We ran PW91 on NbNi3 (Pmmn) and found that its volume per atom is 12 Å³ per atom. In experiments on it, the volume is 12.44 Å³/atom (diffraction). We ran HSE06@PBE on tetragonal Ga2AlInP4 (P-42m, tetragonal) (1 + 1 superlattice) and found that its theoretical energy band gap is 2.1 eV. When orthorhombic TaMo2 (Fmmm, orthorhombic) is calculated with PBE, the density of states within about 0.4 eV of the Fermi energy is 0.559 states/eV per atom. When Li2BiSbS4 (P4/mmm) (1 + 1 superlattice) is calculated with MACE-MPA-0 (machine-learned potential), the elastic stiffness coefficient c44 is 25.53 GPa, the isotropic Poisson ratio (VRH) is 0.271, the aggregate compressional wave velocity V_P is 4.744 km s⁻¹, the transverse sound velocity v_t of the polycrystalline aggregate is 2.660 km s⁻¹ and the Θ_D (elastic) is 319.4 K. We ran SCAN on tetragonal CaPbSn2F4I4 (P4mm, tetragonal) (2 + 2 superlattice) (remark: doubtful: it includes the strain energy of another functional's geometry) and found that its ΔH_f is -1.9 eV atom⁻¹. When Sn2Ge2SSeTe2 (Pm) (2 + 2 superlattice) is calculated with B3PW91, the theoretical energy band gap is 1.2 eV. We ran LDA on tetragonal PdRh (P4/mmm, tetragonal) (1 + 1 superlattice) and found that its volume per atom is 14 Å³ per atom. When trigonal In4AlGaSb6 (P3m1, trigonal) (1 + 1 superlattice) is calculated with PET-OMat-S (machine-learned potential), the bulk elastic modulus is 38 GPa. When HfTiSe2TeS (P3m1) (1 + 1 superlattice) is calculated with r2SCAN+D3(BJ), the mass density is 6.218 g/cc, the mean NN distance is 2.596 Å, the length of lattice vector a is 3.666 Å, the c lattice constant is 12.48 Å, the mean bond length at the Te site for 3-fold coordination is 2.787 Å and the mean bond length at the S site for 3-fold coordination is 2.532 Å. When orthorhombic ZrTi2VGe4 (Pmmm, orthorhombic) is calculated with PET-OMAD-S (machine-learned potential), the volume per atom is 16 Å³ per atom. We ran MACE-MPA-0 (machine-learned potential) on TaNbC2 (P-6m2) and found that its volume per atom is 13 Å³ per atom. When orthorhombic AgGaSeS (I212121, orthorhombic) (1 + 1 superlattice) is calculated with HSE06@PBE, the theoretical energy band gap is 1.7 eV. As measured, AgGaSeS (alloy, I-42d) has a band gap of 2.33 eV (nanostructure, UV-vis absorption edge extrapolation).